DFT results

| crystal | symmetry | system | functional | result | expt. |
|---|---|---|---|---|---|
| KSnP | P63mc | - | DFT (r2SCAN) | density 3.50 g/cm³; energy above competing phases 20 meV/atom; cohesive energy 2.94 eV/atom | - |
| Nb2SbTi4Zn | Pmmm | - | r2SCAN+rVV10 | largest atomic moment 0.66 μB; magnetisation 0.00 T; size of the spin polarisation at Fermi level 0.00 %; lead of parallel spins over the best other order -17.5 meV per magnetic atom | - |
| O5Sc2Sr2 | C2/m | - | hybrid DFT (HSE06) | computed least direct gap 5.29 eV | - |
| MoNb2O6 | P4_2/mnm | - | r2SCAN+rVV10 | density 6.00 g/cm³; energy above competing phases 44 meV/atom; cohesive energy 6.67 eV/atom | - |
| HfRuTe | F-43m | - | hybrid DFT (HSE06) | computed band gap 0.8 eV | - |
| CaInSe8Y3Zn | R3m | - | r2SCAN+rVV10 | magnetic moment 0.0 μB per atom | - |
| SnH6C2P2O6 | P31c | - | r2SCAN+rVV10 | volume 12 Å³ per atom | - |
| F20Nb6Sr3 | P-3c1 | - | DFT (r2SCAN) | bulk modulus 40 GPa | - |
| Cr2HN2Ti | P-3m1 | - | DFT-PBEsol | magnetic moment 0.0 μB per atom | - |
| Cs2NbI4F2 | I4/mmm | (101) surface | r2SCAN+rVV10 | ionization energy 5.3 eV | - |
| Cd2In8PbSe20Zn4 | P1 | - | r2SCAN+rVV10 | formation energy -0.7 eV per atom | - |
| Li3Ga3As4O12 | P21212 | - | G₀W₀@r2SCAN (with r2SCAN's spin-orbit coupling added) | computed least direct gap by G0W0 with spin-orbit coupling 6.38 eV; computed excess of the least direct gap over the band gap by G0W0 with spin-orbit coupling 0.00 eV | - |
| GeSbZr6 | P-4 | (110) surface | DFT (r2SCAN) | surface energy 1.5 J/m² | - |
| As4BeSn2Zn | I-4 | (211) surface | DFT (r2SCAN) | surface energy 0.7 J/m² | - |
| GaO12ScW3 | P2_13 | - | DFT-PBEsol | magnetic moment 0.0 μB per atom | - |
| Ge2IrNi | P2_1/m | (111) surface, spin polarisation off | r2SCAN+rVV10 | surface energy 1.8 J/m² | - |
| Co16Fe7LiPSn7 | I4mm | - | DFT (r2SCAN) | shear modulus 86 GPa; Young's modulus 221 GPa | - |
| W | P63/mmc | no spin | DFT (r2SCAN) | density 18.66 g/cm³; states at Fermi level 0.869 per eV per atom | W (bcc, Im-3m): density = 19.3 g/cm³ (wire) |
| C7Ca2Ta6 | P-3m1 | - | DFT (r2SCAN) | shear modulus 55 GPa; Young's modulus 149 GPa | - |
| BCsNa2O3 | Pmmn | - | DFT (r2SCAN) | volume 14 Å³ per atom | volume = 14.52 Å³/atom (diffraction) |
| Ti2Nb5Ga3Al20 | Cmmm | - | DFT (r2SCAN) | volume 16 Å³ per atom | - |
| H6N4O13 | P1 | - | hybrid DFT (HSE06) | computed least direct gap 5.10 eV | - |
| Y5AgAlBi | Fmmm | neutral Bi vacancy, Bi-rich | DFT (r2SCAN) | formation energy 3.8 eV | - |
| MoS4W | Pmn2_1 | - | DFT (r2SCAN) | volume 19 Å³ per atom | - |